AgCo7 (P4/mmm) | r²SCAN+rVV10 | net magnetization: 1.61 μB per atom
MnGaGe (#129), [100] axis strained by -2.4%, remaining dimensions unchanged | DFT (PBEsol) | net magnetization: 0.57 μB per atom [experiment: unstrained MnGaGe (P4/nmm): net moment = 0.553 μB/atom (at 4.2 K, from the saturation magnetisation)]
Ta2CrRu (Fm-3m), on the lattice of Ta2WRu | DFT (PBEsol) | net magnetization: 0.00 μB per atom
rhombohedral perovskite LaCrO3 | DFT (PBEsol) (remark: not the ground state) | net magnetization: 0.60 μB per atom
D019 Mn3Ge, -0.75% uniaxial strain parallel to [0001] | LDA (VWN) | net magnetization: 1.62 μB per atom [experiment: unstrained Mn3Ge (D0_22, I4/mmm): saturation moment per atom = 0.23 μB (298 K, composition Mn3.4Ge)]
Ba2Au2CoO2Se2 (#139) | rVV10 | net magnetization: 0.25 μB per atom
Ta6VCr2Co3 (#71) | DFT (r2SCAN) (remark: doubtful) | net magnetization: 0.20 μB per atom
WMnO4 (#65) | DFT (PBEsol) | net magnetization: 0.00 μB per atom
MnPtSe4 (#2) | PBEsol+SOC | net magnetization: 0.00 μB per atom
Co2AgAl (P3m1), +2% uniaxial strain along [1-100] | WC | net magnetization: 0.80 μB per atom
CrMn2Ga (Fm-3m) | DFT-LDA (remark: doubtful) | net magnetization: 0.93 μB per atom
MnAu2 (I4/mmm), on the lattice of TiAu2 | r²SCAN+rVV10 | net magnetization: 1.40 μB per atom [experiment: unstrained MnAu2 (tetragonal, I4/mmm): saturation moment per atom = 1.16 μB (in a saturating field, field-induced ferromagnetic state, extrapolated to infinite field and 0 K, magnetization)]
BaCuO2 (Cmcm) | hybrid DFT (HSE06) | net magnetization: 0.25 μB per atom
NbMoSeTe3 (#156), -3% equibiaxial strain in (0001) | rVV10 (remark: doubtful: two programs disagree under rVV10) | net magnetization: 0.07 μB per atom
CuV2O4 (Fd-3m) | DFT (PBEsol) (remark: not the ground state) | net magnetization: 0.36 μB per atom
α-MoCl3 (#12) | r²SCAN+rVV10 | net magnetization: 0.00 μB per atom
Co4GeSi (#123), lattice parameters set to Pt4GeSi values | AM05 | net magnetization: 0.54 μB per atom
ErSi2 (#141) | HISS (remark: doubtful: it relaxed to a cell whose proportions differ from the given one's by over 8%) | net magnetization: 0.70 μB per atom
VNiC (#189), lattice parameters set to TiNiC values | DFT (PBEsol) | net magnetization: 0.08 μB per atom
Ta2Ti2MoP5 (#187) | AM05 | net magnetization: 0.03 μB per atom
CrIn2SbO8 (#65) | DFT (r2SCAN) | net magnetization: 0.08 μB per atom
V2CrMoPt8 (#69) | DFT (PBEsol) (remark: not the ground state) | net magnetization: 0.10 μB per atom
tulameenite (FePt2Cu) | DFT (r2SCAN) | net magnetization: 0.95 μB per atom
VTe2 (#164) | rVV10 | net magnetization: 0.40 μB per atom